{"compound": "Hf3ZrO8", "space_group": "P-1", "method": "DD-RSH-CAM with spin-orbit coupling", "calculated bandgap energy [eV]": 6.58}
{"compound": "ordered GaTe0.5Se0.5", "space_group": "P-6m2, no. 187", "system": "start: r²SCAN", "method": "GW (G0W0 from r2SCAN)", "calculated bandgap energy [eV]": 1.24, "experiment": "GaTe0.5Se0.5 (alloy, monoclinic, C2/m): band gap 1.8 eV (nanostructure, photoluminescence)"}
{"compound": "CuSbS3", "space_group": "P21/c, no. 14", "method": "HSE06", "calculated bandgap energy [eV]": 1.60}
{"compound": "Fe3Ga2Si4", "space_group": "Cmcm, no. 63", "method": "r2SCAN", "calculated bandgap energy [eV]": 0.00}
{"compound": "Sr3Ga2As4", "space_group": "C2/c, no. 15", "method": "r2SCAN+rVV10", "calculated bandgap energy [eV]": 1.07}
{"compound": "Be8Cd8Ge16AsP31", "space_group": "P1, no. 1", "method": "r2SCANh", "calculated bandgap energy [eV]": 1.74}
{"compound": "γ′-TiCo3", "method": "r2SCAN", "calculated bandgap energy [eV]": 0.00}
{"compound": "zinc blende ZnO", "method": "HSE06", "calculated bandgap energy [eV]": 2.40, "experiment": "band gap 3.27 eV (zinc blende)"}
{"compound": "Sr4HfO6", "space_group": "R-3c, no. 167", "method": "evGW0", "calculated bandgap energy [eV]": 6.25}
{"compound": "BiIn7Si8O28", "space_group": "C2, no. 5", "method": "r2SCANh", "calculated bandgap energy [eV]": 4.08}
{"compound": "Sr2PbO4", "space_group": "Pbam, no. 55", "method": "DD-RSH-CAM with spin-orbit coupling", "calculated bandgap energy [eV]": 3.69, "experiment": "optical gap 1.75 eV (roughly, at room temperature, by diffuse reflectance, on a powder)"}
{"compound": "C2H6O2Se", "space_group": "C2/c, no. 15", "method": "HSE06", "calculated bandgap energy [eV]": 6.17}
{"compound": "Ba4H6O", "space_group": "P63mc", "method": "r2SCAN", "calculated bandgap energy [eV]": 3.22}
{"compound": "SbAsTe3", "space_group": "Pnma", "method": "HSE06", "calculated bandgap energy [eV]": 0.69}
{"compound": "In3Sn", "space_group": "C2/m, no. 12", "method": "r2SCAN+rVV10", "calculated bandgap energy [eV]": 0.00, "experiment": "In3Sn (I4/mmm): band gap 0 eV (a metal, no gap)"}
{"compound": "Ba16Hf7MoO32", "space_group": "P4/mmm, no. 123", "method": "PBE0", "calculated bandgap energy [eV]": 2.62}